First-principles data

Crystal, Symmetry, measured, Functional, Result
tetragonal ThSiO4, I41/a, -, r²SCAN, total magnetic moment per atom 0.00 μB/atom
rhombohedral CsBiF6, R-3, volume = 18.78 Å³/atom (diffraction), r2SCAN+rVV10, average volume per atom 17.7 Å³/atom
monoclinic CsLa2Br4Cl, C2/m, -, HSE06+D3, calculated Eg 0.76 eV
tetragonal RbOsOF4, P4/m, -, r²SCAN, average volume per atom 17.3 Å³/atom
Lu2YO3F3, P-3m1, -, HSE, calculated Eg (direct) 6.72 eV
PdCl2, Imma, -, "r2SCAN+rVV10, harmonic", "lowest optical phonon frequency ω_opt(Γ) in r2SCAN (< 0 if imaginary) 17 1/cm; highest Γ-point phonon frequency without LO-TO splitting (r2SCAN) 343 1/cm; r2SCAN minimum phonon frequency ω_min over cell-doubling modes (< 0 if imaginary) 9 1/cm; largest imaginary phonon frequency (r2SCAN, given as negative, 0 if none) 0 1/cm; maximum phonon energy ħω_max (r²SCAN) 348 1/cm; r2SCAN phonon frequency averaged over all modes 193 1/cm"
LiMg2AlTe4, Pmn21, -, HSEsol, total magnetic moment per atom 0.00 μB/atom
monoclinic Lu4Zr2O7N2, C2/m, -, HSE, calculated Eg 4.04 eV
LiSrVO4, I-4, -, r²SCAN, total magnetic moment per atom 0.00 μB/atom
orthorhombic ReNiB, Pnma, -, r²SCAN, average volume per atom 9.9 Å³/atom
rhombohedral LiBeB3N4, R3m, -, r2SCANh, enthalpy of formation -1.23 eV/atom
PbCl2-type ThO2, -, ThO2 (Fm-3m): volume = 14.63 Å³/atom (diffraction), HSE, average volume per atom 13.6 Å³/atom